According to HSE06, MoP2Se2 (space group P3m1, trigonal) has a theoretical minimum vertical gap between the valence and conduction bands of 1.94 eV.

At the r2SCAN level, Ni5Be3H (space group P4/mmm, tetragonal) shows a mass density of 7.13 g/cm^3, a formation energy ΔEcp relative to the most competing phases of 7 meV per atom, an atomisation energy per atom of 4.42 eV per atom and a density of states at the Fermi level of 0.36 per eV per atom.

According to r2SCAN, BaAl2Ge2 (space group I4/mmm, tetragonal) has a volume per atom of 23.8 Å^3/atom. In the lab, it shows a volume of 23.56 Å³/atom (diffraction).

According to r2SCAN, Ba3V2O8 (space group R-3m) has a total magnetic moment per atom of 0.00 μB/atom.

According to PBEsol, at 300 K with vibrations, AlB2-type niobium diboride (space group P6/mmm, hexagonal) has a finite-temperature volume V at 300 K (DFT-PBEsol, vibrations included) of 9.19 Å^3/atom.

According to r2SCAN, NaHgZn4 (space group P-6m2, hexagonal) has an rms Fermi velocity of 10.21 10⁵ m/s.

At the r2SCAN level, TiFeGe (space group P-62m, hexagonal) shows a volume per atom of 14.1 Å^3/atom.

According to r2SCAN, Na3Ac3Se2S4 (space group P-3m1, trigonal) (remark: without LO-TO splitting) has an ω_max(Γ) of 255 cm⁻¹.

At the r2SCAN level, DyWN2 (space group C2/m, monoclinic) (remark: 4f moments left out) shows a total magnetic moment per atom of 0.00 μB/atom.

At the HSE06+D3 level, In(NH3)2F3 (space group C2/m) shows a total magnetic moment per atom of 0.00 μB/atom.

According to r2SCAN, MgIn2 (space group I41/amd, tetragonal) has a mass density of 5.91 g/cm^3, a formation energy ΔEcp relative to the most competing phases of 18 meV per atom, an atomisation energy per atom of 2.26 eV per atom and a density of states at the Fermi level of 0.38 per eV per atom.

According to r²SCAN+rVV10, Ta2Mo2O11 (space group R-3m, rhombohedral) has a formation energy of -2.56 eV per atom.

According to PBEsol, Li3NbO4 (space group Pmn21) has a mass density of 3.32 g/cm^3.

At the r2SCAN level, MoH2 (space group P63mc) shows a volume per atom of 7.0 Å^3/atom.

At the GW (G0W0 from r²SCAN) level, PtSiS (space group P213, cubic) shows a theoretical E_gap of 1.96 eV.

At the rev-vdW-DF2 level, Ba5O4S (space group C2/m) shows a mass density of 5.57 g/cm^3.

According to r²SCAN+rVV10, MgAl2S4 (space group R-3m) has an electron effective mass m* of 0.48 m0.

According to r²SCAN+rVV10, BSeBr (space group Cc, monoclinic) has a total magnetic moment per atom of 0.00 μB/atom.

At the r²SCAN+rVV10 level, K3Li2Bi4 (space group I4/mmm, tetragonal) shows a total magnetic moment per atom of 0.00 μB/atom.

According to rev-vdW-DF2, Nb9Pd (space group R-3m, rhombohedral) has a formation energy of -0.04 eV per atom.

According to r2SCAN, LuCuS2 (space group R3m) has a piezoelectric d coefficient for hydrostatic loading of 0.2 pC/N, a minimum principal strain per unit electric field along the polar axis of -1.0 pC/N, a largest shear component of the piezoelectric tensor dij of 25.2 pC/N and a max. thickness-shear k² of 5.5 %.

According to rev-vdW-DF2, bismuth(III) fluoride (space group Cmcm, orthorhombic) has a volume per atom of 13.7 Å^3/atom. Measurements on BiF3 (Fm-3m) find a volume of 12.09 Å³/atom (295 K, diffraction).

At the r2SCAN level, RbK2LuV2O8 (space group P-3m1) shows an electron effective mass m* of 1.82 m0.

At the r²SCAN+rVV10 level, Pb3LaO4Cl (space group I4mm, tetragonal) shows a static εr of 16.0.

According to strained cells' levels (r²SCAN, without spin-orbit coupling), RbAuS (space group Cmcm) (temperature: 300, bands: hse06, carriers: holes, doping: 19) has a deformation potential constant for holes of 0.9 eV.

According to an independent-particle absorption spectrum (r²SCAN, shifted to HSE06's gap), LiTeF5 (space group C2, monoclinic) (gap: HSE06, wavelength: 532, thickness: 500) has a theoretical absorption onset offset E_onset − Eg of 0.01 eV, a polarization-dependent absorption edge shift of 0.03 eV, an optical absorption coefficient α at 532 nm of 0.00 per μm, a photovoltaic efficiency limit for an absorber thickness of 500 nm of 0.0 % and an Abbe number (νd) of 45.3.

At the r²SCAN+D4 level, HfSeS (space group P3m1, trigonal) shows a mass density of 6.61 g/cm^3 and a formation energy ΔEcp relative to the most competing phases of 2 meV per atom.

According to r²SCAN+rVV10, SrHg3 (space group P4/mbm) has a volume per atom of 26.9 Å^3/atom.

At the r2SCAN level, Na3LuF6 (space group R3, rhombohedral) shows an electronic contribution to the dielectric constant of 1.93.

At the r2SCAN level, ThZn2 (space group P6/mmm) shows a volume per atom of 21.4 Å^3/atom. As measured, it has a volume of 21.71 Å³/atom (diffraction).

At the r²SCAN+rVV10 level, Li2AuAlAs2 (space group Ibam, orthorhombic) shows a total magnetic moment per atom of 0.00 μB/atom.

At the r²SCAN+rVV10, at 0 K, by one route level, potassium hexahydroxostannate(IV) (space group R-3, rhombohedral) shows a Ps of 0.0 μC cm⁻².